Calculated properties

Compound, Space group, System, Theory, Remark, Result, experiment
AlB2-type zirconium boride, -, -, HISS, -, calculated band gap 0.00 eV, -
Ag2Hg4B2Se3S5, P1, -, r2SCAN meta-GGA, -, volume 22.0 Å³ per atom, -
Sr2MnSnO6, I4/m, +2.4% equibiaxial strain in (001), PET-OMat-S (machine-learned potential), without LO-TO splitting, highest zone-center phonon frequency 679 cm⁻¹, -
La2AgCu3, Pmm2, -, r2SCAN meta-GGA, -, "density of states within about 0.2 eV of the Fermi level 0.622 states/eV per atom; Drude plasma energy (mean over directions) 4.700 eV; resistivity times mean free path, ρλ (mean over directions) 13.15 10⁻¹⁶ Ω m²", -
Mo3SSe3Te2, P3m1, in the unit cell of Zr3SSe3Te2, r²SCAN+rVV10, without LO-TO splitting, highest zone-center phonon frequency 236 cm⁻¹, -
Ga3BN2P2, P-4m2, -, rev-vdW-DF2, -, volume 13.8 Å³ per atom, -
TiZrSn2P2, P4mm, -, PET-MAD-S 1.6 (machine-learned potential), -, lowest optical phonon at the zone centre (negative if imaginary) -30.67 cm⁻¹, -
Hf2TiCoV4Ge4, Amm2, -, PET-OMat-S (machine-learned potential), without LO-TO splitting, highest zone-center phonon frequency 307 cm⁻¹, -
HgSc4As4Se, R3m, -1.5% uniaxial strain parallel to [11-20], revPBE0+SOC, -, calculated band gap 2.68 eV, -
LaScPS, R3m, in the unit cell of LaYPS, DFT (PBEsol), -, "density of states within about 0.2 eV of the Fermi level 0.404 states/eV per atom; mean Fermi velocity 5.675 10⁵ m/s; Drude plasma energy (mean over directions) 4.197 eV; Drude plasma energy (in the basal plane) 4.151 eV; Drude plasma energy (along c) 4.288 eV; resistivity times mean free path, ρλ (mean over directions) 17.61 10⁻¹⁶ Ω m²", -
Ba2SnNbO6, Fm-3m, in the unit cell of Ba2SnBiO6, LDA (VWN), -, density of states within about 0.2 eV of the Fermi level 0.190 states/eV per atom, -
ZrIrSb, F-43m, -, DFT-LDA, -, elastic constant C44 85.10 GPa; Poisson's ratio (Hill average) 0.308; longitudinal speed of sound in a polycrystal 5.148 km/s; transverse speed of sound in a polycrystal 2.712 km/s; elastic Debye temperature 329.8 K, "longitudinal speed of sound = 4.479 km/s (polycrystal, 97% dense, 295 K, ultrasonic measurement), transverse speed of sound = 2.486 km/s (polycrystal, 97% dense, 295 K, ultrasonic measurement), Debye temperature = 297 K (polycrystal, 97% dense, from elastic constants, from ultrasonic sound speeds)"